Co3NiSi8 (space group I4/mmm)
functional: SCAN
remark: doubtful
density of states within about 0.4 eV of the Fermi level: 0.237 states/eV per atom

CoNiSi4 (space group C2/m), (010) in-plane biaxial strain of -1.5%
functional: DFT-LDA
theoretical band gap: 0.00 eV

S2W, isolated sheet, +3% equibiaxial in-plane strain
functional: LAK
work function: 5.95 eV

HfO4W (space group P4/mmm)
functional: SevenNet-l3i5 (machine-learned potential)
shear modulus (Hill average): 90.74 GPa
Young's modulus (Hill average): 246.2 GPa
Poisson's ratio (Hill average): 0.357
longitudinal speed of sound in a polycrystal: 6.150 km/s
transverse speed of sound in a polycrystal: 2.902 km/s
elastic Debye temperature: 437.9 K

AsNi2O6Sb (space group Cmcm)
functional: r2SCAN meta-GGA
net magnetic moment: 0.00 μB/atom

ordered Ta0.25Nb0.75Co2 (space group P3m1), FM ordering
functional: DFT (PBEsol)
lattice constant a: 4.701 Å
lattice constant c: 7.646 Å
density: 10.57 g/cm³
mean distance to the nearest neighbour: 2.471 Å

W4Ni3 (space group Fmm2)
functional: DFT (PBE)
formation energy: 0.09 eV/atom

YAlPb (space group Cmcm)
functional: TPSS
density of states within about 0.2 eV of the Fermi level: 0.398 states/eV per atom

B2 RuAl (space group Pm-3m)
functional: PET-OMat-S (machine-learned potential)
longitudinal speed of sound in a polycrystal: 6.418 km/s
transverse speed of sound in a polycrystal: 3.498 km/s
elastic Debye temperature: 487.0 K

BiI (space group Fm-3m)
functional: r2SCAN+rVV10
volume: 37.0 Å³/atom
experiment: BiI (C2/m): volume = 39.78 Å³/atom (diffraction)

GaAlN2 (space group P3m1), P3m1 order with 38% unlike pairs
functional: DFT (PBE)
volume: 11.2 Å³/atom

beta-O7Si2Y2 (space group C2/m), (100) in-plane biaxial strain of -3%
functional: SevenNet-l3i5 (machine-learned potential)
volume: 13.0 Å³/atom
experiment: unstrained O7Si2Y2 (C2/m): volume = 12.92 Å³/atom (280 K, diffraction)

B2Mn (space group P6/mmm), (0001) in-plane biaxial strain of -1.6%
functional: DFT (PBEsol)
lattice constant a: 2.940 Å
lattice constant c: 2.925 Å
density: 5.805 g/cm³
mean distance to the nearest neighbour: 1.879 Å
shortest distance from Mn to its first shell of neighbours: 2.241 Å
longest distance from Mn to its first shell of neighbours: 2.241 Å
experiment: unstrained B2Mn (P6/mmm): density = 5.3 g/cm³; unstrained B2Mn (hexagonal, P6/mmm): a = 3.009, c = 3.037 Å

In7Pt3 (space group Im-3m)
functional: revTPSS
remark: doubtful: it includes the strain energy of another functional's geometry
formation energy: -0.41 eV/atom

ScInN2 (space group R-3m), -0.8% biaxial strain in the (0001) plane
functional: HSEsol
theoretical smallest direct gap: 3.832 eV

Zn2SSe (space group R-3m)
functional: DFT (PBE)
volume: 18.0 Å³/atom

CNRuV (space group P3m1), cell parameters taken from RuMoCN
functional: DFT (PBEsol)
density of states within about 0.2 eV of the Fermi level: 0.631 states/eV per atom

AlGaO3 (space group Cm)
functional: DFT-LDA
mean electron effective mass: 0.32 m_e

BiSbSeTe2, isolated sheet
functional: HSE06 hybrid DFT
remark: doubtful
ionization energy: 5.94 eV

CdPbSe2 (space group P4/mmm)
functional: LAK
volume: 28.0 Å³/atom

rhombohedral Sb
functional: r2SCAN meta-GGA
volume: 31.5 Å³/atom
experiment: volume = 29.99 Å³/atom (78 K, diffraction)

NbReTe4 (space group P3m1), P = 6 GPa
functional: RPBE
density of states within about 0.2 eV of the Fermi level: 0.560 states/eV per atom

CuNb2Ru (space group P4/mmm)
functional: PET-OMat-S (machine-learned potential)
elastic constant C44: 87.22 GPa
Poisson's ratio (Hill average): 0.365
longitudinal speed of sound in a polycrystal: 5.332 km/s
transverse speed of sound in a polycrystal: 2.455 km/s
elastic Debye temperature: 328.9 K

Ge2HfSi2Ti (space group F222)
functional: MACE-MPA-0 (machine-learned potential)
formation energy: -0.43 eV/atom

Pb2Zn2SeSTe2 (space group P3m1)
functional: GLLB-SC
hole mass (harmonic mean over directions): 0.532 m_e

O10SbTa3 (space group Pmm2), uniaxial ε_[001] = +2.4%, ε_⊥ = 0
functional: DFT (PBEsol)
mean distance to the nearest neighbour: 1.942 Å
shortest distance from O to its first shell of neighbours: 1.889 Å
longest distance from O to its first shell of neighbours: 2.277 Å

BaOPbS (space group R3m)
functional: RPBE
volume: 26.0 Å³/atom

antiperovskite AlCMn3, cell parameters taken from Mn3GaC
functional: WC
net magnetic moment: 0.74 μB/atom
experiment: AlCMn3 (Pm-3m): net moment = 0.72 μB/atom (extrapolated to 0 K, from the saturation magnetisation, on an induction-melted alloy)

Br2CuF2Sb (space group Pmn2_1)
functional: PBE+D3(BJ)
lattice constant a: 3.850 Å
lattice constant b: 6.647 Å
lattice constant c: 9.382 Å
density: 5.300 g/cm³
mean distance to the nearest neighbour: 2.226 Å

RuAg (space group P-6m2)
functional: WC
remark: doubtful
net magnetic moment: 0.26 μB/atom

ordered ScGa0.5Al0.5 (space group Cmmm)
functional: DFT-LDA
volume: 17.9 Å³/atom

ordered W0.75Mo0.25S2 (space group P-6m2), (0001) in-plane biaxial strain of -2.25%
functional: rev-vdW-DF2
theoretical smallest direct gap: 1.792 eV
experiment: W0.75Mo0.25S2 (alloy, P63/mmc): optical gap = 1.9 eV (1 layer, reflectance contrast at room temperature)